Calculated properties

NbSe5 (C2/m, No. 12); rev-vdW-DF2; volume 23.4 Å³ per atom
Dy2(SeO4)3 (Pbcn, No. 60); HSE; volume 18.4 Å³ per atom
Ni2ScO4 (I41/a); r²SCAN; volume 9.5 Å³ per atom
Bi2O2(TeO3) (Aem2, No. 39); HSE06+D3; volume 16.0 Å³ per atom [measured: volume 16.48 Å³/atom (diffraction)]